Calculated properties

coesite (SiO2) (space group C2/c) by DFT (r2SCAN) -> lowest optical phonon frequency at Γ (imaginary shown as negative) 79.55 1/cm, average high-frequency dielectric constant 2.538, static refractive index n(0) averaged over directions 1.593; vs measured: refractive index 1.59 (coesite, at 589 nm, mean index); SiO2 (amorphous): electronic permittivity 2.25
CaGeN (space group P4/nmm), +3% uniaxial strain along [001] by HISS -> lowest optical phonon frequency at Γ (imaginary shown as negative) 133.8 1/cm
rhombohedral HgCN2 (space group R-3m) by PET-OMAD-S (machine-learned potential) -> lowest optical phonon frequency at Γ (imaginary shown as negative) 81.44 1/cm
orthorhombic Al4NAs3 (space group Amm2) by DFT (r2SCAN) -> lowest optical phonon frequency at Γ (imaginary shown as negative) 63.13 1/cm
CoAuBi3 (space group P21/m), +2% biaxial strain in the (001) plane by DFT (r2SCAN) -> lowest optical phonon frequency at Γ (imaginary shown as negative) 25.72 1/cm
tetragonal BaGaAlTe4 (space group P4/nbm) by PET-OMat-S+D3(BJ) (machine-learned potential) -> lowest optical phonon frequency at Γ (imaginary shown as negative) 22.01 1/cm
BaPdInSi2 (space group I4mm) by hybrid DFT (HSE06) -> lowest optical phonon frequency at Γ (imaginary shown as negative) 40.43 1/cm
Ba2SrWO6 (space group Fm-3m) by BEEF-vdW -> lowest optical phonon frequency at Γ (imaginary shown as negative) -137.4 1/cm
tetragonal Nb3Ga2 (space group P4/mbm) by DFT-PBEsol -> lowest optical phonon frequency at Γ (imaginary shown as negative) 104.1 1/cm
tetragonal Ba2LaNbO6 (space group I4/m), [100] axis strained uniaxially by -1.6% by DFT (r2SCAN) -> lowest optical phonon frequency at Γ (imaginary shown as negative) -48.92 1/cm
tetragonal LaAlPAs (space group P-4m2) by PET-OMAD-S (machine-learned potential) -> lowest optical phonon frequency at Γ (imaginary shown as negative) -59.56 1/cm
rhombohedral AlTe (space group R-3m) by HSE06+D3(BJ) -> lowest optical phonon frequency at Γ (imaginary shown as negative) 52.16 1/cm
hexagonal Sc4InAl (space group P-6m2) by HSE12 -> lowest optical phonon frequency at Γ (imaginary shown as negative) 83.98 1/cm
hexagonal TiGaB (space group P-6m2), +1% (0001) biaxial strain, out-of-plane dimension fixed by hybrid DFT (HSE06) -> lowest optical phonon frequency at Γ (imaginary shown as negative) 21.80 1/cm
orthorhombic MnFeB2 (space group Amm2) by hybrid DFT (HSE06) -> lowest optical phonon frequency at Γ (imaginary shown as negative) 116.8 1/cm
trigonal Se (space group P3121) by r2SCAN+D3(BJ) -> lowest optical phonon frequency at Γ (imaginary shown as negative) 106.6 1/cm, mean κ_lat (T = 300 K) 2.081 W/m-K, c-axis lattice thermal conductivity at 300 K 4.573 W/m-K, isotopically pure lattice thermal conductivity κ_pure at 300 K, averaged over x, y and z 2.120 W/m-K; vs measured: thermal conductivity 2.04 W/(m K) (hexagonal, 298 K), thermal conductivity 4.52 W/(m K) (along c, 300 K, compiled reference value)